Simulation summary

trigonal Ge2Sc2Te5 in No. 164
functional: DFT-HSE06
calculated smallest direct gap: 1.061 eV

hexagonal GePd6Si2 in No. 189, uniaxial [11-20] strain of +1.5%, laterally clamped
functional: DFT-r2SCAN
density of states within about 0.2 eV of the Fermi level: 0.226 states/eV per atom
energy relative to the unstrained cell: 2.064 meV/atom
uniaxial stress, positive in tension: 3.069 GPa

rhombohedral N2NaTa in No. 166, (0001)-plane biaxial strain: +4.5%
functional: DFT-r2SCAN
calculated smallest direct gap: 1.998 eV

SnF2 in P42/mnm
functional: DFT (LDA)
calculated band gap: 2.33 eV

monoclinic B3N5Sc2 in No. 5
functional: PET-MAD-S 1.6 (machine-learned potential)
volume: 8.8 Å³/atom

tetragonal Co3FeMnNi3 in No. 99
functional: DFT-PBEsol
magnetic moment: 1.49 μB/atom

Sn3SiGe4 in P3m1, +0.5% biaxial strain in the (0001) plane
functional: DFT-PBE
lattice constant a: 4.298 Å
lattice constant c: 14.05 Å
density: 4.984 g/cm³
mean distance to the nearest neighbour: 2.592 Å
shortest distance from Sn to its first shell of neighbours: 2.618 Å
longest distance from Sn to its first shell of neighbours: 2.713 Å

tetragonal O5TiW in No. 107
functional: PET-OMat-S (machine-learned potential)
remark: without LO-TO splitting
highest zone-center phonon: 977 cm-1

SrMgS2 in R-3m, +2% uniaxial strain along [11-20]
functional: PET-MAD-S 1.6 (machine-learned potential)
energy relative to the unstrained cell: 2.151 meV/atom
uniaxial stress, positive in tension: 1.554 GPa

antiperovskite Fe3NRh
functional: DFT-PBE
remark: doubtful
density of states within about 0.2 eV of the Fermi level: 0.795 states/eV per atom
spin polarisation near the Fermi level: -52.10 %

GaSe, two-dimensional structure, uniaxial ε = +1% along the shortest lattice translation
functional: PBE+D3
remark: without LO-TO splitting
highest zone-center phonon: 303 cm-1

tetragonal IOY in No. 129, using the BiOI cell parameters
functional: DFT-PBE
hole mass (harmonic mean over directions): 0.706 m_e

w-BN
functional: TPSS
remark: doubtful: it includes the strain energy of another functional's geometry
energy relative to the P63/mmc structure: 71.48 meV/atom

CSi5 in Imm2, at 2 GPa
functional: DFT (LDA)
volume: 15.6 Å³/atom

T′-Nd2CuO4 in I4/mmm, -3% biaxial strain in the (001) plane
functional: DFT-r2SCAN
magnetic moment: 0.83 μB/atom

cubic CoFe2O4 in No. 227, -3% biaxial strain parallel to (001), zero out-of-plane strain
functional: DFT-PBEsol
mean distance to the nearest neighbour: 1.858 Å
shortest distance from Co to its first shell of neighbours: 1.843 Å
longest distance from Co to its first shell of neighbours: 1.843 Å

MoCo3GeSi3 in R3, at 6 GPa
functional: PET-OMat-S (machine-learned potential)
volume: 12.1 Å³/atom

SiO2 in P213, +2.4% uniaxial strain along [110]
functional: DFT-PBEsol
volume: 15.9 Å³/atom
experiment: unstrained SiO2 (P213): volume 15.29 Å³/atom (diffraction)

Cs4SrMn3F12 in R-3m
functional: PBE+U
largest spin moment on one atom: 4.670 μB

orthorhombic LuO4Ta in No. 31, using the ScTaO4 cell parameters
functional: DFT (LDA)
remark: doubtful: the result may have an error that comes from the set-up or the analysis
electron effective mass: 0.76 m_e

monoclinic CuNi2O3 in No. 12
functional: DFT-PBEsol
volume: 8.9 Å³/atom

HfTaReZn in F-43m
functional: DFT-PBEsol
calculated band gap: 0.00 eV

BaSrZrHfO6 in F-43m
functional: SevenNet-l3i5 (machine-learned potential)
volume: 14.8 Å³/atom

orthorhombic ordered Ba0.5Sr0.5TiO3 in No. 44
functional: RPBE
remark: doubtful: it includes the strain energy of another functional's geometry
formation energy: -2.90 eV/atom

hcp Cu, under 6 GPa
functional: DFT-PBEsol
remark: without LO-TO splitting
highest zone-center phonon: 282 cm-1

monoclinic B3GaN2P2 in No. 8
functional: HSE06@PBE
calculated band gap: 1.31 eV

BSb, sheet, +1.2% biaxial strain in its plane
functional: PBE+D3(BJ)
electron affinity: 4.21 eV

CaLa2HfZn4 in R-3m, +2% uniaxial strain along [0001]
functional: DFT-PBE
density of states within about 0.2 eV of the Fermi level: 0.976 states/eV per atom
energy relative to the unstrained cell: 2.431 meV/atom
uniaxial stress, positive in tension: 1.549 GPa

tetragonal ordered Ba0.5Ca0.5ZrO3 in No. 123, under 8 GPa
functional: rigid-ion Morse (force field)
volume: 13.8 Å³/atom

Zr2PtAg in P4/mmm
functional: DFT-PBEsol
volume: 18.8 Å³/atom

SrLa2ZrO6 in P21/c, on the lattice of BaLa2ZrO6
functional: DFT-PBEsol
mean distance to the nearest neighbour: 2.231 Å
mean distance from the Sr site to its 4 nearest neighbours: 2.432 Å

Sr2MgWO6 in I4/m, at 5 GPa
functional: HSE06@PBE
calculated band gap: 4.80 eV
experiment: Sr2MgWO6 (I4/m) at ambient pressure: optical gap 3.6 eV (onset of absorption, approximate)